PBE+D2 run on hexagonal ferrous selenide finished: density of states within about 0.2 eV of the Fermi level = 1.092 states/eV per atom, spin polarisation near the Fermi level = -38.91 %, largest spin moment on one atom = 2.168 μB
DFT (LDA) run on Mg₂CuHgO₄ (space group R3m, rhombohedral) finished: net moment = 0.13 μB/atom
DFT (r2SCAN) run on stannite CZGeS finished: elastic constant C33 = 113.4 GPa, elastic constant C44 = 51.43 GPa, Poisson's ratio (Hill average) = 0.306, longitudinal speed of sound in a polycrystal = 5.488 km/s, transverse speed of sound in a polycrystal = 2.901 km/s, elastic Debye temperature = 364.9 K; vs measured: Debye temperature = 340 K (polycrystal, from elastic constants, from ultrasonic pulse-echo speeds of sound)
PET-OMAD-S (machine-learned potential) run on CdZnS₂ (space group P3m1, trigonal), -3% biaxial strain parallel to (112̄0) finished: energy relative to the unstrained cell = 12.27 meV/atom, mean in-plane stress, positive in tension = -2.849 GPa
DFT (PBEsol) run on CuAu-I ordered InGaAs₂ (space group P4̄m2, tetragonal), at 3 GPa (remark: doubtful: the gap is so narrow that the bands may be crossed or inverted) finished: theoretical band gap = 0.08 eV; vs measured: Ga0.5In0.5As (alloy, F-43m): band gap = 0.72 eV (polycrystal, 300 K, direct, n = 5e16 to 2.5e18 cm-3, photoconductivity)
DFT (PBEsol) run on Sc₃Ga₂N₅ (space group C2/m, monoclinic) finished: hole mass (harmonic mean over directions) = 0.465 m_e
PBE+U run on LiTlCrF₆ (space group P3̄, trigonal) finished: largest spin moment on one atom = 2.880 μB
DFT (LDA) run on In₂AlAsSb₂ (space group Imm2, orthorhombic), -4.5% biaxial strain parallel to (001) (remark: without LO-TO splitting) finished: top optical phonon = 347 cm-1
DFT (r2SCAN) run on MoCrO₆ (space group Amm2, orthorhombic), ε_biax = +1.5% in the (001) plane, all other strains zero finished: theoretical band gap = 1.70 eV
PBE0@PBE run on Sn₂SiGeO₈ (space group Pmmm, orthorhombic) finished: theoretical band gap = 3.63 eV
vdW-DF-C09 run on scandium orthotantalate (space group Pc, monoclinic), at 3 GPa finished: theoretical band gap = 3.22 eV
DFT (PBEsol) run on FePtNi₂ (space group Pmmm, orthorhombic), -0.8% biaxial strain parallel to (001) finished: longest distance from Ni to its first shell of neighbours = 2.810 Å, strain normal to the (001) plane = 0.813 %